First-principles data

[r2SCAN+rVV10] Tl9Te7 (I4/m): mean atomic volume = 32.0 Å3/atom
[r2SCAN] orthorhombic W₆Ba₃P₇ (No. 38): mean atomic volume = 24.4 Å3/atom
[r2SCAN] cubic IrNiLu₂ (No. 225): mean atomic volume = 18.1 Å3/atom
[optB86b-vdW] monoclinic antimony tritelluride (Sb₂Te₃) (No. 12): mean atomic volume = 32.8 Å3/atom [experimental value: Sb2Te3 (R-3m): volume 31.24 Å³/atom (diffraction)]
[r2SCAN] orthorhombic CuNa₂P (No. 63): mean atomic volume = 19.4 Å3/atom [experimental value: volume 20.05 Å³/atom (diffraction)]
[r2SCAN+rVV10] triclinic NbSe₂Cl₂ (No. 2): mean atomic volume = 23.8 Å3/atom [experimental value: volume 23.68 Å³/atom (diffraction)]
[r2SCAN+rVV10] monoclinic SnHf₂BaO₆ (No. 8): mean atomic volume = 14.4 Å3/atom
[r2SCAN] orthorhombic LiBa₂BO₃F₂ (No. 26): mean atomic volume = 13.8 Å3/atom
[r2SCAN] tetragonal CuNaF₄ (No. 140): mean atomic volume = 12.0 Å3/atom
[r2SCAN] orthorhombic AgTlS (No. 62): mean atomic volume = 24.3 Å3/atom
[r2SCAN+rVV10] triclinic CaBaAs₂O₇ (No. 2): mean atomic volume = 14.8 Å3/atom
[r2SCAN] monoclinic Nb₂BiLaO₈ (No. 3): mean atomic volume = 13.5 Å3/atom